{"compound": "As1 Cu3 S4", "space_group": "Pmn21, orthorhombic", "system": "(001) biaxial strain, ε = +0.75%", "method": "DFT-PBEsol", "lattice constant a [Å]": 7.388, "lattice constant b [Å]": 6.410, "lattice constant c [Å]": 6.061, "density [g/cm³]": 4.556, "mean distance to the nearest neighbour [Å]": 2.255, "shortest distance from Cu to its first shell of neighbours [Å]": 2.251, "experiment": "As1 Cu3 S4 (Pmn21): a = 7.413, b = 6.44, c = 6.158 Å (diffraction, on the paper's own axes); unstrained As1 Cu3 S4 (enargite, Pmn21): density 4.46 g/cm³ (natural mineral, 1.1% Sb, 0.8% Fe)"}
{"compound": "Ni4 Pt1", "space_group": "C2/m, monoclinic", "system": "ferromagnetic order", "method": "DFT-PBEsol", "volume [Å³ per atom]": 11.5}
{"compound": "2H-SiGe", "method": "DFT-PBEsol", "shear modulus (Hill average) [GPa]": 56.82, "Young's modulus (Hill average) [GPa]": 138.2, "energy relative to the Cm structure [meV/atom]": 3.10}
{"compound": "Al1 In1 P2", "space_group": "P-4m2, tetragonal", "system": "uniaxially strained by +1% along [001]", "method": "PBE0@PBE", "calculated band gap [eV]": 2.87, "experiment": "In0.5Al0.5P (zincblende random alloy, F-43m): smallest direct gap 2.6 eV (film, low-temperature optical absorption)"}